DFT results

| Compound | Space group | System | Theory | Remark | Result | experimental value |
|---|---|---|---|---|---|---|
| ZnSc2Se2Te2 | C2 | - | PBEsol | doubtful | effective mass of electrons 0.59 m_e | - |
| cubic HfO$_3$Pb | - | at 3 GPa | MACE-MPA-0 (machine-learned potential) | - | V/N 14.1 A^3/atom | HfO3Pb (Pbam) at ambient pressure: volume 14.12 Å³/atom (diffraction) |
| Ge$_5$Si$_7$ | Cm | - | GFN1-xTB (tight binding) | - | V/N 22.9 A^3/atom | - |
| AlCuO$_2$ | P3m1 | - | MACE-MPA-0 (machine-learned potential) | - | bulk modulus 92 GPa | AlCuO2 (R-3m): bulk modulus 200 GPa (high-pressure X-ray diffraction) |
| O$_4$SnTi | Cmmm | on the lattice of GeSnO4 | PBEsol | - | direction-averaged optical dielectric constant 5.660; directionally averaged long-wavelength refractive index 2.379 | - |
| CCrHfN | P3m1 | - | MACE-MPA-0 (machine-learned potential) | - | shear modulus (VRH average) 95.75 GPa; isotropic Young's modulus in the Voigt–Reuss–Hill (VRH) scheme 250.1 GPa; elastic stiffness constant C$_{11}$ 351.0 GPa; elastic stiffness constant C$_{12}$ 120.2 GPa; elastic stiffness constant C$_{13}$ 126.3 GPa; elastic stiffness constant C$_{33}$ 518.0 GPa | - |
| SSeTi | P6$_3$mc | - | rev-vdW-DF2 | doubtful | density of states within about 0.4 eV of the Fermi energy 0.355 states/eV per atom | - |
| InPS$_4$ | I-4 | -2% biaxial strain in the (001) plane | LDA | - | calculated energy band gap 2.17 eV | unstrained InPS4 (I-4): band gap 3.44 eV |
| AlB$_7$P$_8$ | P-6m2 | - | LDA | - | calculated energy band gap 0.00 eV | - |
| LiMnO$_4$P | I-4 | - | PET-OMat-S (machine-learned potential) | - | V/N 13.0 A^3/atom | LiMnO4P (Pnma): volume 10.81 Å³/atom (diffraction) |
| In2GaSb2As | P3m1 | - | rSCAN | - | V/N 30.8 A^3/atom | - |
| MgTe | P6$_3$mc | - | LDA | - | V/N 32.8 A^3/atom | - |